First-principles data

## TaNi₅Al₄ [P4/mmm]
r²SCAN results
density of states within about 0.2 eV of the Fermi level: 0.543 states/eV per atom

## MnCo₃ [P6̄m2]
GGA-PBEsol results
remark: doubtful
density: 9.510 g/cm³
mean distance to the nearest neighbour: 2.400 Å
lattice constant a: 2.446 Å
lattice constant c: 7.810 Å
mean distance from the Mn site to its 12 nearest neighbours: 2.418 Å

## Cd2SSe [P3m1], +2.25% shear strain between [11-20] and [1-100]
PET-OMAD-S (machine-learned potential) results
energy relative to the unstrained cell: 0.621 meV/atom
shear stress: 0.333 GPa

## K2InGaSb2 [Cm]
HSE results
bulk modulus: 23 GPa

## manganese(II) sulfide [P6₃mc], using the MgS cell parameters
GGA-PBEsol results
magnetic moment: 2.49 μB per atom

## BaPbSn₂O₆ [Amm2], under biaxial strain of +1% in the (001) plane, other dimensions fixed
HSE06@PBE results
computed smallest direct gap: 2.501 eV

## Ti₃Mn₅Co₃Zn [P3m1]
SevenNet-l3i5 (machine-learned potential) results
volume: 12.4 Å³ per atom

## In₇Te₁₀ [R32], under 6 GPa pressure
r²SCAN results
volume: 31.4 Å³ per atom
expt.: In7Te10 (R32) at ambient pressure: volume 35.52 Å³/atom (diffraction)

## OsRuRh₈ [P2/m], (100)-plane biaxial strain: -1%
HSE results
computed band gap: 0.00 eV

## fluorine [I4/m], under 4 GPa pressure
vdW-DF-cx results
volume: 12.2 Å³ per atom

## Sc3Sn2N4 [R-3m]
PET-OMAD-S (machine-learned potential) results
remark: without LO-TO splitting
highest zone-center phonon: 687 cm⁻¹

## germane [P2₁2₁2₁]
r2SCAN+rVV10 results
volume: 12.6 Å³ per atom

## NbAu₃ [Pmmn]
SevenNet-0 (machine-learned potential) results
formation energy: -0.11 eV per atom

## germanium tetrafluoride [I4̄3m], under 2 GPa pressure
HSE06+D3 results
remark: doubtful: two programs disagree under rev-vdW-DF2
lattice constant a: 5.212 Å
density: 3.486 g/cm³
mean distance to the nearest neighbour: 1.688 Å
shortest distance from Ge to its first shell of neighbours: 1.688 Å
longest distance from Ge to its first shell of neighbours: 1.688 Å
change in volume: -13.77 %
expt.: GeF4 (I-43m) at ambient pressure: density 3.148 g/cm³ (solid); GeF4 (cubic, I-43m) at ambient pressure: a = 5.485 Å (213 K)

## CaY₂Au₂AgIn₃ [Ima2]
GGA-PBEsol results
formation energy: -0.69 eV per atom

## ScPdCu₃Ni [R3m]
PET-OMat-S (machine-learned potential) results
volume: 13.5 Å³ per atom